Calculated properties

Q: What does BLYP give for HfVGa (space group Imma)?
A: The mean density of states in a window of roughly ±0.2 eV centred on E$_{F}$ is 0.940 states/eV per atom.

Task: estimate the HSE result for VSnO4 (space group I41md).
Answer: net magnetic moment μ 0.17 Bohr magnetons per atom

Q: What does GGA-PBEsol give for ordered Cd$_{0.75}$Zn$_{0.25}$S$_{0.25}$Te$_{0.75}$ (space group R3m) (+3% biaxial strain in the (11-20) plane)?
A: The strain energy is 13.11 meV per atom and the average in-plane stress (tensile positive) is 2.286 GPa.

Q: What does rVV10 give for Bi2OTe2 (space group C2/m)?
A: The V/N is 30.3 Å³ per atom.

Q: What does GGA-PBEsol give for RhIr4Al5 (space group P4/mmm) (remark: without LO-TO splitting)?
A: The maximum zone-center phonon frequency (no LO-TO splitting) is 445 cm⁻¹.

Task: estimate the PBEsol+DMFT result for Sc$_{3}$CoIn$_{2}$ (space group P4/mmm) (-2.4% biaxial strain in the (110) plane).
Answer: highest long-lived on-site d-electron moment in the paramagnetic (PM) phase 0.491 Bohr magnetons, maximum equal-time d-shell moment 1.480 Bohr magnetons and mass enhancement factor 1.310

Task: estimate the mBEEF result for ScHfIrAg (space group F$\bar{4}$3m) (on the lattice of ScHfIrRh).
Answer: mean density of states in a window of roughly ±0.2 eV centred on E$_{F}$ 0.654 states/eV per atom and avg. Fermi velocity v$_{F}$ 4.281 10⁵ m/s

Task: estimate the GGA-PBEsol result for TaS (space group P63/mmc).
Answer: V/N 15.0 Å³ per atom

Q: What does r2SCAN+rVV10 give for BaAl$_{2}$AuZn (space group I4mm)?
A: The formation energy from the elements is -0.47 eV per atom.

Task: estimate the r²SCAN result for ordered GaSbTe$_{0.5}$S$_{1.5}$Se (space group P1) (remark: doubtful).
Answer: directionally averaged hole effective mass (harmonic mean) 0.694 m_e

Task: estimate the PET-OMAD-S (machine-learned potential) result for ordered WNbSi$_{1.5}$Ge$_{0.5}$ (space group Pm).
Answer: arithmetic mean of the Voigt and Reuss shear moduli 51.59 GPa, E$_{VRH}$ 141.1 GPa, VRH Poisson's ratio 0.367, polycrystalline longitudinal sound velocity 5.093 km s⁻¹, polycrystalline shear wave velocity 2.331 km s⁻¹ and Debye temperature from elastic constants 313.5 K

Q: What does GGA-PBEsol give for TiNbZn$_{2}$ (space group P4/mmm) (-1% uniaxial strain along [100])?
A: The V/N is 15.1 Å³ per atom.

Q: What does HSE06+BSE give for ZrGeO$_{4}$ (space group Cmmm) (+1.5% biaxial strain in the (001) plane)?
A: The refractive index at λ = 589 nm from the Bethe–Salpeter equation is 2.148.

Task: estimate the HSE result for SrVNO$_{2}$ (space group Ima2) (on the lattice of SrNbNO2).
Answer: minimum optical phonon frequency ω$_{min}$ at the Γ point (imaginary modes negative) -237.2 cm⁻¹

Task: estimate the HISS result for Hf$_{3}$VP$_{4}$ (space group P3m1).
Answer: mean density of states in a window of roughly ±0.2 eV centred on E$_{F}$ 0.247 states/eV per atom and spin polarization P close to the Fermi level -18.14 %

Q: What does HISS give for LiZnH$_{3}$ (space group R$\bar{3}$c)?
A: The m$_{e}$* is 0.42 m_e.

Q: What does GGA-PBEsol give for NiTa7 (space group P4/mmm)?
A: The minimum optical phonon frequency ω$_{min}$ at the Γ point (imaginary modes negative) is 100.3 cm⁻¹.

Q: What does HSE give for Ta$_{2}$Pd (space group Fmmm)?
A: The compression modulus is 212 GPa.

Task: estimate the GGA-PBEsol result for CdZn3W4Se16 (space group P2).
Answer: mass per unit volume 7.100 g/cc, average nearest-neighbor distance 2.434 Å, cell parameter a 8.305 Å, unit-cell parameter b 7.647 Å, unit-cell parameter c 8.522 Å and conventional-cell β 94.36 deg

Q: What does HSE give for CsZnAlF$_{6}$ (space group P312)?
A: The computed bandgap is 7.82 eV.

Task: estimate the r²SCAN result for AgCuTl$_{2}$S$_{4}$ (space group I$\bar{4}$2m) (+2.4% biaxial strain in the (001) plane).
Answer: out-of-plane strain normal to (001) -3.731 %

Task: estimate the PET-OMAD-S (machine-learned potential) result for ordered In$_{0.75}$Al$_{0.25}$Bi (space group R3m).
Answer: V/N 36.4 Å³ per atom

Q: What does GFN1-xTB (tight binding) give for InSn7 (space group I-42m)?
A: The minimum optical phonon frequency ω$_{min}$ at the Γ point (imaginary modes negative) is -62.89 cm⁻¹.

Q: What does WC give for B$_{3}$N$_{2}$As (space group I$\bar{4}$m2) (+1.5% uniaxial strain along [110])?
A: The computed lowest direct bandgap is 0.966 eV.

Task: estimate the HSE result for AgAl$_{2}$Te$_{3}$I (space group Cm) (remark: doubtful: it includes the strain energy of another functional's geometry).
Answer: formation energy from the elements -0.58 eV per atom

Q: What does PET-MAD-S 1.6+D3(BJ) (machine-learned potential) give for ordered SrS$_{0.25}$Se$_{0.75}$ (space group Pmmm) (remark: without LO-TO splitting)?
A: The maximum zone-center phonon frequency (no LO-TO splitting) is 219 cm⁻¹.

Q: What does r2SCAN+rVV10 give for HgPt$_{3}$Al$_{8}$ (space group Pm$\bar{3}$m)?
A: The V/N is 17.7 Å³ per atom.

Q: What does r²SCAN give for FeIn$_{2}$Si (space group P6$_{3}$/mmc) (remark: doubtful: it relaxed to a cell whose proportions differ from the given one's by over 8%; without LO-TO splitting)?
A: The maximum zone-center phonon frequency (no LO-TO splitting) is 354 cm⁻¹.

Measurements on Sc2Ge2O7 (C2/m) find a refractive index of 1.847.
Task: estimate the r²SCAN result for thortveitite-type Sc$_{2}$Ge$_{2}$O$_{7}$.
Answer: minimum optical phonon frequency ω$_{min}$ at the Γ point (imaginary modes negative) 32.05 cm⁻¹, average high-frequency dielectric constant 3.576 and mean long-wavelength refractive index 1.891

Q: What does PET-OMat-S (machine-learned potential) give for Zr$_{2}$NbNi$_{2}$ (space group Immm)?
A: The compression modulus is 135 GPa.

Q: What does DFT-LDA give for SnSi$_{5}$ (space group I$\bar{4}$m2) (remark: doubtful: it includes the strain energy of another functional's geometry)?
A: The formation energy from the elements is 0.09 eV per atom.

Experimentally, MgCu2SiSe4 (Pmn21) has a volume of 21.98 Å³/atom (293 K, diffraction).
Q: What does GGA-PBEsol give for MgCu2SiSe4 (space group Pmn21)?
A: The V/N is 21.6 Å³ per atom.